* BaCo<sub>4</sub>Sb<sub>12</sub> (space group Im-3, no. 204): r2SCAN meta-GGA mean atomic spin moment of cobalt including its induced spin density 0.50 Bohr magnetons
* Sr3Sn4 (space group Immm): r2SCAN meta-GGA average volume per atom 34.4 Å³/atom
* BaAuSb<sub>2</sub> (space group Cmcm, no. 63): r2SCAN+rVV10 lightness (L*) 71, CIE 1976 a* coordinate 1, b* 1, chroma C* 1
* PON<sub>9</sub> (space group P2<sub>1</sub>/c, no. 14): r2SCAN+rVV10 average volume per atom 13.5 Å³/atom; vs experiment: volume = 14.06 Å³/atom (140 K, diffraction)
* SrCaRu<sub>2</sub>Si<sub>4</sub> (space group Pm, no. 6): r2SCAN meta-GGA Fermi-level density of states 0.38 per eV per atom
* Ta<sub>2</sub>Mo<sub>9</sub> (space group C2/m, no. 12): r2SCAN meta-GGA density of states at the Fermi level with spin-orbit coupling 0.47 per eV per atom
* Zr<sub>3</sub>CuC (space group Cmcm, no. 63): r2SCAN meta-GGA incompressibility 138 GPa
* TiPd<sub>8</sub>Zn<sub>2</sub> (space group C2/m, no. 12): r2SCAN meta-GGA principal component of the electric field gradient at the titanium site 0.69 ×10²¹ V/m², η<sub>Q</sub>(Ti) 0.59, abs(C<sub>Q</sub>) for Ti 4.11 MHz, highest-frequency Ti NQR line 0.849 MHz, principal component of the electric field gradient at the zinc site -1.90 ×10²¹ V/m², η<sub>Q</sub>(Zn) 0.36
* LaRhP2 (space group R-3m): r2SCAN meta-GGA mean Bader atomic volume of lanthanum 20.5 Å³, mean Bader atomic volume of rhodium 16.8 Å³, mean Bader atomic volume of phosphorus 18.8 Å³
* C<sub>6</sub>H<sub>4</sub>BCl<sub>3</sub>N<sub>2</sub>Se (space group C2/m, no. 12): r2SCAN+rVV10 shifted to the HSE06 gap long-wavelength refractive index 1.97, optical dielectric constant 3.87, RI at 589 nm 2.14, long-wavelength birefringence 0.597, birefringence (λ = 589 nm) 0.841, direct absorption onset at α = 1 μm⁻¹ 2.38 eV
* Hf<sub>3</sub>P<sub>2</sub> (space group Pnma, no. 62): r2SCAN meta-GGA shear modulus 86.0 GPa, elastic modulus 219 GPa, Poisson ratio 0.27, D<sub>calc</sub> 11.1 g/cm³, bulk modulus 159 GPa, universal anisotropy factor A<sub>U</sub> 0.37; vs experiment: density = 11.1 g/cm³ (X-ray)
* Ba2WO3F4 (space group Cc): r2SCAN meta-GGA incompressibility 65 GPa